Task: estimate the r²SCAN result for NbRhPtAg in #119.
Answer: calculated Eg 0.00 eV

Task: estimate the vdW-DF-cx result for rock-salt CaTe in Fm-3m (+1.5% biaxial strain in the (110) plane).
Answer: E(ε) − E(0) 3.248 meV/atom and ⟨σ∥⟩ (tension positive) 1.087 GPa

Task: estimate the GGA-PBEsol result for β-PbO2 in #136 (under biaxial strain of -1.2% in the (100) plane).
Answer: average volume per atom 14.1 A^3/atom
As measured, unstrained PbO2 (P42/mnm) has a volume of 13.87 Å³/atom (diffraction).

Q: What does GGA-PBEsol give for LaPt2Cu2 in #123?
A: The basal-plane resistivity scaling figure of merit (ρ0λ) is 14.15 10⁻¹⁶ Ω m², the c-axis resistivity scaling figure of merit (ρ0λ) is 23.58 10⁻¹⁶ Ω m², the Poisson's ratio (Voigt–Reuss–Hill average) is 0.380, the longitudinal wave velocity of the polycrystalline aggregate is 3.850 km/s, the transverse wave speed cT in a polycrystalline solid is 1.692 km/s and the elastic Debye temperature θD is 216.5 K.

Task: estimate the r²SCAN result for ScCuOSe in #129 (fixed ScCuOS cell).
Answer: calculated Eg 1.72 eV

Task: estimate the GGA-PBEsol result for Na2TaBiO6 in R3 (-1.6% biaxial strain in the (10-10) plane) (remark: without LO-TO splitting).
Answer: highest phonon wavenumber at q = 0 (without LO–TO splitting) 821 1/cm

Q: What does SevenNet-l3i5 (machine-learned potential) give for MoCoRh5Ga in #47?
A: The formation energy is -0.27 eV atom⁻¹.

Task: estimate the GGA-PBEsol result for Heusler HfNi2Al in Fm-3m.
Answer: average volume per atom 13.7 A^3/atom

Task: estimate the HSE result for K4Na2AsP in #187.
Answer: average volume per atom 31.6 A^3/atom

Q: What does HSE give for GaWCN in P3m1 (on the lattice of AlWCN)?
A: The calculated Eg is 0.00 eV.

Q: What does HSE give for TaRu3Zn2 in #123?
A: The average volume per atom is 14.2 A^3/atom.

Task: estimate the HSE result for MoP2 in #36 (under uniaxial strain of -1% in the [100] direction).
Answer: mean density of states in a window of roughly ±0.2 eV centred on EF 0.107 states/eV per atom

Task: estimate the PET-OMat-S (machine-learned potential) result for LiRuCl6 in #2.
Answer: average volume per atom 23.9 A^3/atom

Q: What does GGA-PBEsol give for Mg3Zn4Se7 in #146?
A: The calculated Eg is 1.75 eV.

Q: What does HISS give for SrSb3 in #12 (remark: doubtful)?
A: The calculated Eg is 0.36 eV.

Q: What does HISS give for Ta5W in #2?
A: The calculated Eg is 0.00 eV.

Q: What does GGA-PBEsol give for rock-salt ZrN in Fm-3m (+1.5% uniaxial strain along [111])?
A: The phonon-limited in-plane resistivity ρab at room temperature is 11.68 uOhm cm, the phonon-limited resistivity along the c axis at room temperature is 11.83 uOhm cm, the electron-phonon coupling constant λ is 0.697 and the electron mean free path λ (300 K) is 5.934 nm.
As measured, unstrained ZrN (Fm-3m) has a resistivity of 20 μΩ cm (ceramic) and an electron–phonon coupling constant of 0.67. As measured, unstrained ZrN (cubic, Fm-3m) has a resistivity of 20 μΩ cm (293 K).

Task: estimate the GGA-PBEsol result for Ag2AlGaS4 in #82.
Answer: average volume per atom 20.8 A^3/atom

Task: estimate the HSE result for CdNbPd2 in #123 (remark: without LO-TO splitting).
Answer: highest phonon wavenumber at q = 0 (without LO–TO splitting) 219 1/cm

Q: What does GGA-PBEsol give for ZnRuGa in #47?
A: The lowest Γ-point phonon frequency excluding acoustic modes (imaginary reported as negative) is 108.2 1/cm, the electron-phonon coupling constant λ is 0.219 and the electron mean free path λ (300 K) is 14.92 nm.

Q: What does HSE give for LaPdP in #216?
A: The electron band mass is 0.45 m_e.

Task: estimate the HSE result for TaNbSi3As in #8.
Answer: mean density of states in a window of roughly ±0.2 eV centred on EF 0.403 states/eV per atom

Q: What does SOGGA give for K2RbPS4 in #121?
A: The electron band mass is 0.80 m_e.

Q: What does r²SCAN+D3(BJ) give for Rb2K2Sr3CaAs4 in #42?
A: The average volume per atom is 36.9 A^3/atom.

Task: estimate the PET-OMat-S (machine-learned potential) result for Mn3FeAg2Al6 in #107.
Answer: GH 56.39 GPa, Hill Young's modulus EH 145.7 GPa, maximum phonon frequency at Γ (simulation cell) 356.4 1/cm, E_mix (ref. Fe2AgAl3 and Mn2AgAl3, both P4/mmm) 11.85 meV/atom, Poisson's ratio (Voigt–Reuss–Hill average) 0.292 and longitudinal wave velocity of the polycrystalline aggregate 5.714 km/s

Task: estimate the r²SCAN result for M'-YTaO4 (shear strain of +3% between the [010] and [100] directions).
Answer: lowest Γ-point phonon frequency excluding acoustic modes (imaginary reported as negative) 118.1 1/cm

Task: estimate the DFT-LDA result for Li2SnMg2Te4 in #12 (remark: doubtful: it includes the strain energy of another functional's geometry).
Answer: formation energy -0.64 eV atom⁻¹

Q: What does r²SCAN+D3(BJ) give for BeCa3O4 in #121 (remark: without LO-TO splitting)?
A: The highest phonon wavenumber at q = 0 (without LO–TO splitting) is 620 1/cm.

Task: estimate the r²SCAN+rVV10 result for ZrTaSe3Te in P3m1 (at 4 GPa).
Answer: calculated Eg 0.00 eV

Task: estimate the RS-DDH result for SrZrP2O8 in #12.
Answer: calculated Eg 7.56 eV

Task: estimate the SevenNet-l3i5 (machine-learned potential) result for Hf2ZrVN4 in #47.
Answer: formation energy -1.55 eV atom⁻¹

Task: estimate the evGW@r²SCAN result for ZrSSe in #62.
Answer: calculated minimum direct band gap 1.587 eV